Calculated properties

r²SCAN run on SiO2 (space group Cc) finished: elastic constant C46 = 8.0 GPa
r²SCAN+rVV10 run on barium strontium sulfide Ba₄SrS₅ (space group Immm, No. 71) (remark: without LO-TO splitting) finished: highest Γ-point phonon frequency = 247 cm^-1
r²SCAN run on barium lanthanum oxide BaLa₂O₄ (space group Cmcm, No. 63) finished: barium phonon band centre = 97 cm^-1, lanthanum phonon band centre = 133 cm^-1, oxygen phonon band centre = 298 cm^-1
r²SCAN run on BaAl₂O₄ (barium aluminum oxide) (space group Ama2, No. 40) finished: highest phonon frequency ω_max = 958 cm^-1, highest long-wavelength LO phonon frequency ωLO = 958 cm^-1, phonon band centre = 414 cm^-1, Debye temperature from the mean phonon frequency = 795 K, maximum phonon gap width Δω_max = 71 cm^-1, ZPE = 77.0 meV per atom [expt.: BaAl2O4 (P63): Debye temperature 428 K (polycrystal, calorimetric, relaxation calorimetry)]